Calculated properties

PBEsol run on AlIn₂Sc₂N₅ [R3m, rhombohedral], -2.25% uniaxial strain along [0001] finished: ⟨ε⊥⟩ = 0.475 %
r²SCAN+D3(BJ) run on In4SeS3 [P-3m1], -1% biaxial strain in the (0001) plane finished: strain perpendicular to the (0001) plane = 0.689 %
PET-OMAD-S (machine-learned potential) run on ZrSi₅Ge₆ [C2, monoclinic] finished: wavenumber of the lowest-lying optical phonon at the Brillouin zone centre (negative if imaginary) = 25.41 cm^-1
LDA run on Al3As2Sb [I-4m2] finished: atomic volume = 24.2 Å^3/atom
PBEsol run on thallium arsenic selenide (Tl₃AsSe₃) [R3m, rhombohedral], +2.25% shear strain between [1-100] and [11-20] finished: average nearest-neighbor distance = 2.706 Å, minimum first-shell coordination distance d_min of As = 2.414 Å, distance from As to its farthest first-shell neighbor = 2.418 Å
HSE06@PBE run on Be10ZnCdO12 [P1], +1% biaxial strain in the (010) plane finished: computed electronic band gap = 4.92 eV
PBE run on arsenopyrite iron arsenic sulfide (remark: doubtful) finished: wavenumber of the lowest-lying optical phonon at the Brillouin zone centre (negative if imaginary) = 138.8 cm^-1, one-third of the trace of the high-frequency dielectric tensor = 24.80, zero-frequency electronic refractive index (directional average) = 4.980
GFN1-xTB (tight binding) run on rutile titanium dioxide, +3% uniaxial strain along [001] finished: elastic strain energy = 5.951 meV per atom, tension-positive uniaxial stress = 6.610 GPa
PBE run on Zn₅CdS₄Se₂ [P3m1, trigonal] finished: a-axis length = 3.969 Å, lattice parameter c = 19.56 Å, calculated density = 4.515 g/cm^3, average nearest-neighbor distance = 2.388 Å, minimum first-shell coordination distance d_min of Se = 2.458 Å, distance from Se to its farthest first-shell neighbor = 2.664 Å
SevenNet-l3i5 (machine-learned potential) run on Ge₇Sn [P3m1, trigonal], +3% biaxial strain in the (0001) plane, other dimensions held (remark: without LO-TO splitting) finished: maximum zone-center phonon frequency (no LO-TO splitting) = 217 cm^-1; vs lab value: Ge0.875Sn0.125 (alloy, diamond cubic, biaxially strained, Fd-3m): highest zone-centre phonon 291.1 cm⁻¹ (film, 300 K, Raman spectroscopy)
PET-OMat-S (machine-learned potential) run on Ag₂GeWSe₆ [R3, rhombohedral] finished: wavenumber of the lowest-lying optical phonon at the Brillouin zone centre (negative if imaginary) = 30.90 cm^-1
GFN1-xTB (tight binding) run on WMo₃S₈ [Imm2, orthorhombic], +1% uniaxial strain along [100] (remark: doubtful: it relaxed to a cell whose proportions differ from the given one's by over 8%) finished: atomic volume = 17.7 Å^3/atom